First-principles data

We ran PBE on ZrO2 (P42/nmc) and found that its mass per unit volume is 5.905 g/cm³, its mean distance to the closest neighbouring atom is 2.080 Å, its a-axis length is 3.623 Å and its ⟨d_NN⟩ (Zr site, 4-fold coordination) is 2.080 Å. In the lab, it shows a density of 6.09 g/cm³ (tetragonal, ceramic, Y2O3-stabilised) and a = 3.596, c = 5.177 Å (diffraction).
We ran PET-OMat-S (machine-learned potential) on orthorhombic Sn2WCrS8 (Pmm2) (remark: doubtful: the cells may differ in a second way, such as a distortion that only some of them made, so their differences needn't come from the stated change) and found that its formation energy is -0.27 eV/atom.
When tetragonal Y2ScInN4 (I-4m2) is calculated with PBEsol (remark: without LO-TO splitting), the highest optical phonon frequency at Γ is 478 cm^-1.
When CdCl2-type manganese(II) chloride is calculated with vdW-DF-C09 (remark: not the ground state), the calculated E_gap is 1.39 eV.